{"formula": "rhombohedral RhV3Sc2", "sg": "R-3m", "xc": "DFT (PBEsol)", "elastic stiffness coefficient c33 [GPa]": 192.3, "elastic stiffness coefficient c44 [GPa]": 38.81, "VRH Poisson's ratio": 0.415, "isotropic aggregate VP [km s⁻¹]": 5.474, "vt (polycrystal) [km s⁻¹]": 2.090, "Debye temperature derived from elastic moduli [K]": 280.7}
{"formula": "tetragonal ordered MgHf0.5Zr0.5RhGa", "sg": "P-4m2", "xc": "PET-OMat-S (machine-learned potential)", "lowest zone-centre optic mode frequency (negative when imaginary) [cm⁻¹]": 39.20}
{"formula": "B2 PdAl", "sg": "Pm-3m", "case": "+1.6% biaxial strain in the (001) plane", "xc": "r2SCAN meta-GGA", "remark": "doubtful: the k-mesh, or the interpolation on it, may be too coarse", "volume per atom [Å3/atom]": 14.3}
{"formula": "AlSBr", "sg": "C2/m", "xc": "HSE06+D3", "d_min(Al–any atom) [Å]": 2.242}
{"formula": "antifluorite Rb2O", "xc": "DFT-LDA", "bulk modulus [GPa]": 34}
{"formula": "rhombohedral Al4CuCoW2", "sg": "R-3m", "xc": "SevenNet-0 (machine-learned potential)", "volume per atom [Å3/atom]": 14.2}
{"formula": "tetragonal Be4CsAs3", "sg": "P4/mmm", "case": "+3% uniaxial strain along [001]", "xc": "PET-MAD-S 1.6 (machine-learned potential)", "E_strained − E_unstrained [meV atom⁻¹]": 3.467, "applied uniaxial stress (σ > 0 for tension) [GPa]": 1.974}
{"formula": "tetragonal NiPt5", "sg": "P4/mmm", "case": "spins alternating (110) planes", "xc": "DFT-LDA", "remark": "doubtful: it includes the strain energy of another functional's geometry", "total energy minus that of the run with ferromagnetic starting moments [meV per Ni atom]": -38.06}
{"formula": "orthorhombic Ru2La2MgLiSi4", "sg": "C222", "case": "+3% biaxial strain in the (001) plane, other dimensions held", "xc": "PBEsol+DMFT", "maximum long-time d-shell magnetic moment in the paramagnetic phase [μB]": 0.197, "largest instantaneous d-shell magnetic moment [μB]": 1.494, "mass enhancement factor": 1.116}
{"formula": "epsilon1-Cu3Ge", "sg": "Pmmn", "case": "+0.8% uniaxial strain along [010]", "xc": "r2SCAN meta-GGA", "theoretical VBM–CBM gap [eV]": 0.00}
{"formula": "InSiS3", "sg": "P-31m", "case": "+2% uniaxial strain along [1-100]", "xc": "HSE06+D3", "volume per atom [Å3/atom]": 22.5}
{"formula": "cubic ordered Ge0.875Si0.125", "sg": "P-43m", "xc": "GFN1-xTB (tight binding)", "volume per atom [Å3/atom]": 24.0}
{"formula": "rhombohedral La4AsSe3", "sg": "R-3m", "xc": "PET-OMat-S (machine-learned potential)", "elastic stiffness coefficient c44 [GPa]": 51.39, "VRH Poisson's ratio": 0.303, "isotropic aggregate VP [km s⁻¹]": 4.121, "vt (polycrystal) [km s⁻¹]": 2.190, "Debye temperature derived from elastic moduli [K]": 237.8}
{"formula": "rhombohedral GaCo3Mg2", "sg": "R-3m", "xc": "DFT-LDA", "magnetization M [Bohr magnetons per atom]": 0.55}
{"formula": "rhombohedral ordered Hf0.5Ti0.5NiSi", "sg": "R3m", "case": "-1% biaxial strain in the (0001) plane", "xc": "HSE06 hybrid DFT", "theoretical lowest direct bandgap [eV]": 1.534, "orientationally averaged effective hole mass (harmonic average) [mₑ]": 0.683, "E_strained − E_unstrained [meV atom⁻¹]": 3.761, "mean in-plane stress σ∥ (positive = tensile) [GPa]": -3.618}
{"formula": "EuGe2-type BaSi2", "experiment": "volume = 25.20 Å³/atom (diffraction)", "xc": "DFT (PBEsol)", "volume per atom [Å3/atom]": 24.4}
{"formula": "hexagonal Lu5Sb3S", "sg": "P63/mcm", "xc": "DFT (PBEsol)", "formation energy per atom [eV per atom]": -1.19}
{"formula": "tetragonal Fe2YC2", "sg": "I4/mmm", "xc": "DFT (PBEsol)", "volume per atom [Å3/atom]": 11.0}
{"formula": "triclinic N", "sg": "P-1", "experiment": "N2 (Pa-3): optical gap = 8.5 eV (film, 6 K, VUV absorption)", "xc": "HSE06+D3(BJ)", "theoretical lowest direct bandgap [eV]": 9.268, "orientationally averaged effective hole mass (harmonic average) [mₑ]": 4.990}
{"formula": "tetragonal Al2Ir2FeMnNb2", "sg": "P-4m2", "case": "-0.75% biaxial strain in the (001) plane", "xc": "HSE06 hybrid DFT", "theoretical VBM–CBM gap [eV]": 0.00}
{"formula": "PbZrN2", "sg": "R-3m", "xc": "r2SCAN meta-GGA", "crystal density [g/cm³]": 9.146, "average nearest-neighbor distance [Å]": 2.366, "length of lattice vector a [Å]": 3.360, "c lattice constant [Å]": 18.18, "average Pb-site bond length (6 nearest neighbors) [Å]": 2.706}
{"formula": "tetragonal AuCoTaMg", "sg": "P4mm", "xc": "PET-OMat-S (machine-learned potential)", "G_VRH [GPa]": 33.95, "VRH-averaged elastic modulus E [GPa]": 89.83, "elastic stiffness coefficient c11 [GPa]": 105.4, "elastic stiffness coefficient c12 [GPa]": 55.60, "elastic stiffness coefficient c13 [GPa]": 96.30, "elastic stiffness coefficient c33 [GPa]": 150.7}
{"formula": "tetragonal Cu2SrSiS4", "sg": "P-42c", "case": "at 4.5 GPa", "xc": "HSE06 hybrid DFT", "volume per atom [Å3/atom]": 20.2}
{"formula": "Pd5Cu3", "sg": "C2/m", "xc": "HSE06 hybrid DFT", "near-Fermi-level density of states (DOS, window half-width ≈ 0.4 eV) [states/eV per atom]": 0.494, "ΔE relative to P4/mmm [meV atom⁻¹]": 71.58}